- L10 NiFe, under +2.25% shear between [001] and [110]: PBEsol net magnetization 1.57 Bohr magnetons per atom [expt.: unstrained NiFe (alloy, Fm-3m): saturation moment per atom 1.64 μB (magnetic induction)]
- CrIr2 (space group Cm): HSE06 electronic density of states near the Fermi level (within about 0.2 eV) 0.552 states/eV per atom
- In4NPAs2 (space group P3m1), at 2 gigapascals: PBEsol volume per atom 23.4 Å^3/atom
- GaAl2PAs2 (space group Imm2), -1% biaxial strain in the (100) plane: PET-OMat-S+D3(BJ) (machine-learned potential) strain energy per atom 2.069 meV/atom, average in-plane stress (tensile positive) -1.545 GPa